DFT results

Crystal & Symmetry & System & Functional & Remark & Calculated E$_{g}$ [eV] & measured \\
\hline
monoclinic K$_{2}$SnZn$_{2}$Te$_{4}$ & C2/m, No. 12 & - & HSE & - & 1.02 & - \\
HfInTe2 & R-3m & on the lattice of HfInSe2 & OFR2 & - & 0.00 & - \\
PdAuCuIn & P-1 & - & SG4 & - & 0.00 & - \\
monoclinic ordered Mg$_{0.6}$Hg$_{0.4}$O & C2/m, No. 12 & - & HSE & - & 0.90 & - \\
orthorhombic RhCu$_{3}$ & Pmmm, No. 47 & keeping the AuCu$_{3}$ lattice & GGA-PBEsol & - & 0.00 & - \\
trigonal InAl$_{2}$P$_{2}$As & P3m1, No. 156 & - & HSE & - & 2.07 & - \\
tetragonal YbNi$_{2}$Si$_{2}$ & I4/mmm, No. 139 & (100)-plane biaxial strain: +1.5%, cell clamped out of plane & HSE & - & 0.00 & - \\
Mg2BeS3 & Cc & - & WC & - & 3.40 & - \\
rhombohedral CoPdNi$_{2}$ & R3m, No. 160 & biaxially strained by +2.4% in the (0001) plane & GGA-PBEsol & - & 0.00 & - \\
chalcopyrite LiInTe$_{2}$ & - & biaxially strained by +0.8% in the (110) plane & B1WC & - & 2.23 & unstrained LiInTe2 (chalcopyrite, I-42d): band gap = 1.46 eV \\
hexagonal NaBC & P6$_{3}$/mmc, No. 194 & biaxially strained by -1.5% in the (0001) plane & LDA & - & 0.69 & - \\
rhombohedral Sc$_{2}$CdO$_{4}$ & R3m, No. 160 & - & ωB97X & - & 8.77 & - \\
tetragonal Ru$_{2}$Ge$_{3}$ & P$\bar{4}$c2, No. 116 & biaxially strained by +3% in the (001) plane & N12-SX & - & 0.74 & unstrained Ru2Ge3 (high-temperature, P-4c2): band gap = 0.34 eV (thermal gap) \\
monoclinic LiFeO$_{2}$ & P2/c, No. 13 & - & HSE & - & 3.47 & - \\
BPS4 & I222 & - & r2SCAN0 & - & 4.03 & BPS4 (alloy, Ibam): band gap = 3.3 eV (UV-vis-NIR spectroscopy) \\
tetragonal ScCoSi & P4/nmm, No. 129 & keeping the LuCoSi lattice & HISS & - & 0.00 & - \\
monoclinic Li$_{2}$PtO$_{3}$ & C2/m, No. 12 & uniaxial strain ∥ [100]: +0.75% & B3LYP & - & 4.04 & unstrained Li2PtO3 (C2/m): band gap = 2.3 eV (UV-visible reflectance) \\
trigonal AuCdAs & P3m1, No. 156 & - & LDA+SOC & - & 0.00 & - \\
orthorhombic ordered Ba$_{0.5}$Ca$_{0.5}$Se$_{3}$ & Amm2, No. 38 & - & HSE & - & 1.01 & - \\
monoclinic Cs$_{2}$CaCd$_{2}$Te$_{4}$ & C2/m, No. 12 & - & B1WC & - & 2.35 & - \\
tetragonal ordered CdSn$_{0.5}$Ge$_{0.5}$P$_{2}$ & I$\bar{4}$, No. 82 & (100)-plane biaxial strain: +3.6%, cell clamped out of plane & HSE & - & 0.97 & - \\
hexagonal close-packed Pb & - & starting from the C2/m structure & HSE12s & - & 0.00 & Pb (Fm-3m): band gap = 0 eV (a metal, no gap) \\
orthorhombic ZnSiPBi & I2$_{1}$2$_{1}$2$_{1}$, No. 24 & - & HSE & - & 0.54 & - \\
tetragonal AuLiCu$_{2}$ & P4/mmm, No. 123 & - & HISS & - & 0.00 & - \\
rhombohedral BaNi$_{3}$ & R$\bar{3}$m, No. 166 & - & HSE & - & 0.00 & - \\
As2Se3 & P-3m1 & at 4 GPa & LDA & doubtful: the gap is so narrow that the bands may be crossed or inverted & 0.05 & As2Se3 (amorphous) at ambient pressure: optical gap = 1.76 eV (298 K, Tauc gap) \\
MgCd2S3 & Immm & - & DD-r2SCANH & - & 1.90 & - \\
monoclinic LaCN$_{2}$F & P2$_{1}$/m, No. 11 & - & r²SCAN & - & 3.38 & - \\
trigonal Zr$_{2}$TaSe$_{4}$Te$_{2}$ & P3m1, No. 156 & - & BEEF-vdW & - & 0.00 & - \\
AlB5P5As & Pm & - & MGGAC & - & 0.57 & - \\
InCdGaF6 & P312 & +2.4% biaxial strain in the (0001) plane & PBE0+SOC & - & 4.27 & - \\
chalcopyrite ZnSnN$_{2}$ & - & - & HSE & - & 1.23 & - \\